Be2HgS2Se (R3m)
functional: PET-OMAD-S (machine-learned potential)
B0: 69 GPa

barium strontium oxide Ba3SrO3 (R3m)
functional: DFT (r2SCAN)
directionally averaged hole effective mass (harmonic mean): 0.794 m0
maximum zone-centre phonon frequency ω_max of the modelled cell: 342.2 cm⁻¹
energy of mixing ΔE_mix (reference states: Ba4O3 and Sr4O3, both in space group P-43m): 6.239 meV atom⁻¹

IrAsSe (P213)
functional: DFT (r2SCAN)
static dielectric constant κ: 18.6

ordered Ba0.5Ca0.5HOAt (Cm)
functional: hybrid DFT (HSE06)
E_form: -1.99 eV per atom

Zn4HgCdS2Te4 (C222)
functional: r2SCAN+D3(BJ)
remark: doubtful: it includes the strain energy of another functional's geometry
E_form: -0.54 eV per atom

ordered Mg0.2Zn0.8S0.6Te0.4 (Imm2), uniaxial [100] strain of -2%
functional: DFT-PBEsol
calculated lowest direct band-gap energy E_dir: 0.946 eV

LuLiC2O6 (R-3), under uniaxial strain of +2.4% in the [0001] direction, other dimensions fixed
functional: DFT (r2SCAN)
min. optical phonon freq. at Γ (imag. as negative): 93.59 cm⁻¹
orientationally averaged electronic relative permittivity εr,∞: 2.845
orientationally averaged refractive index in the long-wavelength limit: 1.687
birefringence (ne − no): -0.211

CdAg2SiSe4 (I-42m)
functional: DFT (r2SCAN)
density: 5.425 g cm⁻³
mean nearest-neighbour distance: 2.430 angstrom
a-axis length: 5.833 angstrom
lattice constant c: 12.09 angstrom
avg. NN distance at the Si site (4 neighbors): 2.294 angstrom

Al6NP5 (Pmm2)
functional: DFT (LDA)
remark: doubtful: it includes the strain energy of another functional's geometry
E_form: -0.67 eV per atom

Mg2SiO4 (I-42d)
functional: r2SCAN+D3(BJ)-ATM
remark: without LO-TO splitting
ω_max(Γ): 958 cm⁻¹
experiment: Mg2SiO4 (Fd-3m): highest zone-centre phonon 834 cm⁻¹ (Raman)

GaCu2BSe4 (I-4)
functional: Hartree-Fock
remark: doubtful: it relaxed to a cell whose proportions differ from the given one's by over 8%
mean atomic volume: 21.9 Å^3/atom

ordered Zn0.5Hg0.5Te (P3m1), -3% biaxial strain parallel to (11-20)
functional: M08-SO
calculated lowest direct band-gap energy E_dir: 2.268 eV

zircon (ZrSiO4), +1% biaxial strain parallel to (110)
functional: PET-OMat-S+D3(BJ) (machine-learned potential)
energy difference ΔE with respect to the unstrained lattice: 2.084 meV atom⁻¹
direction-averaged in-plane stress σip (positive for tension): 3.011 GPa

silver gallium tin oxide AgGaSnO4 (I-4)
functional: DFT-PBEsol
mean atomic volume: 16.1 Å^3/atom

Sr-Au compound Sr2Au (I4/mmm)
functional: SevenNet-l3i5 (machine-learned potential)
remark: without LO-TO splitting
ω_max(Γ): 113 cm⁻¹

ruthenium aluminum chloride RuAlCl6 (R-3m), uniaxial [0001] strain of +2%
functional: r2SCAN+rVV10
remark: not the ground state; doubtful: the run may have ended in a false, metastable or unconverged electronic or spin state
maximum zone-centre phonon frequency ω_max of the modelled cell: 562.2 cm⁻¹

half-Heusler HfPtGe (F-43m), +2.4% uniaxial strain along [001]
functional: DFT-PBEsol
energy difference ΔE with respect to the unstrained lattice: 4.114 meV atom⁻¹
uniaxial normal stress (compression negative): 2.947 GPa

Ba-Sr-Mg-Ca compound Ba6Sr2MgCa3 (Imm2)
functional: DFT-PBEsol
density: 3.291 g cm⁻³
mean nearest-neighbour distance: 3.834 angstrom
a-axis length: 6.412 angstrom
length of lattice vector b: 19.30 angstrom
lattice constant c: 9.326 angstrom
mean interatomic distance between strontium and its 8 nearest neighbouring atoms: 4.076 angstrom

ordered ZnSe0.5Te0.5 (Pmc21)
functional: hybrid DFT (HSE06)
calculated lowest direct band-gap energy E_dir: 2.197 eV
experiment: ZnSe0.5Te0.5 (alloy, F-43m): band gap 2.12 eV

Lu2YF3Br6 (C2/m), uniaxial [001] strain of +0.5%
functional: optB88-vdW
mean atomic volume: 27.6 Å^3/atom

Ta-Nb-Cr-Mo compound TaNb2Cr2Mo (Cmmm), -2.4% biaxial strain parallel to (010)
functional: SCAN
average DOS within approximately ±0.2 eV of the Fermi level: 0.732 states/eV per atom

ordered Sr0.5Ca0.5SnO3 (Amm2)
functional: rigid-ion Morse (force field)
B0: 138 GPa

Mg-Au-Ga-Hg compound Mg4Au4GaHg3 (P-43m)
functional: DFT-PBEsol
remark: without LO-TO splitting
ω_max(Γ): 233 cm⁻¹

ordered Mg0.25Cd0.75S0.25Se0.75 (R3m)
functional: rev-vdW-DF2
calculated lowest direct band-gap energy E_dir: 0.773 eV